* Mn2CdSi in P4/mmm, (110) surface, 7.7 Å film: RPBE (remark: doubtful: it includes the strain energy of another functional's geometry) surface formation energy 1.0 J/m^2
* rhombohedral InGaAl2O6 in R3, tin dopant on an indium site, 1 of 4 replaced: PBE+D3(BJ) (remark: doubtful: it includes the strain energy of another functional's geometry) energy of substitution 1.5 eV
* sellaite (MgF2), (110)-oriented surface, 13.1 Å thick film: GGA-PBEsol mean distance to the closest neighbouring atom 1.954 Å, film thickness measured between the outermost atomic centers 12.51 Å, shortest interatomic distance 1.898 Å
* VPtNi in Imm2, (010) surface, 5.5 Å film: GGA-PBE D(E) averaged from about 0.2 eV below to about 0.2 eV above E_F 1.685 states/eV per atom
* tetragonal Si3C2Ge in I-4m2: GGA-PBE formation energy from the elements 0.2 eV/atom
* orthorhombic GaAl2As2Sb in Imm2: PET-OMat-S+D3(BJ) (machine-learned potential) cell volume per atom 25 Å^3/atom
* monoclinic Mg3CdZn4O8 in Pm: GGA-PBE a-axis lattice constant 5.317 Å, unit-cell parameter b 6.697 Å, lattice parameter c 5.757 Å
* PtAs in P63/mmc, (11-20) surface, 7.8 Å film: r²SCAN+rVV10 (remark: doubtful) D(E) averaged from about 0.4 eV below to about 0.4 eV above E_F 0.355 states/eV per atom
* orthorhombic SnSe in Pnma, two-dimensional crystal, 1 layer thick: DFT-LDA (remark: doubtful: the k-points may have missed a band edge, or a crossing of bands) CBM depth below vacuum 3.7 eV [measured: SnSe (orthorhombic (GeS-type, Pnma)): electron affinity 4.03 eV ((100) face, photoemission plus optical absorption)]
* rutile RuO2(100) slab, 4.5 Å thick film: GGA-PBEsol work function 5.4 eV [measured: RuO2 (P42/mnm): work function 5 eV]
* monoclinic Rb2Mg8YLuSb8 in C2/m: GGA-PBEsol (remark: doubtful: the gap is so narrow that the bands may be inverted) electron effective mass m* 0.26 m_0
* orthorhombic InGa4As5 in Imm2: SevenNet-l3i5 (machine-learned potential) (remark: without LO-TO splitting) highest Γ-point phonon frequency 233 1/cm